Simulation summary

V2CaO6 (C2/m); r2SCAN+U (remark: without LO-TO splitting); top optical phonon: 934 cm-1; vs observed: highest zone-centre phonon 958 cm⁻¹ (powder, Raman spectroscopy)
HfSnB2O6 (R-3); HSE (remark: without LO-TO splitting); top optical phonon: 1264 cm-1
MgCd3Si4P8 (P1); HSEsol (remark: without LO-TO splitting); top optical phonon: 511 cm-1
WO3 (R3); r2SCAN+U (remark: without LO-TO splitting); top optical phonon: 1004 cm-1
SnBrF (P21/c); r²SCAN (remark: without LO-TO splitting); top optical phonon: 360 cm-1
Li2CN2 (I4/mmm); r²SCAN (remark: without LO-TO splitting); top optical phonon: 2058 cm-1; vs observed: highest zone-centre phonon 2035 cm⁻¹ (powder, diffuse-reflectance FTIR)
wurtzite MgS (P63mc); r²SCAN (remark: without LO-TO splitting); top optical phonon: 340 cm-1; vs observed: MgS (Fm-3m): highest zone-centre phonon 240 cm⁻¹ (infrared spectroscopy)
GaNaTe2 (Pna21); r²SCAN (remark: without LO-TO splitting); top optical phonon: 219 cm-1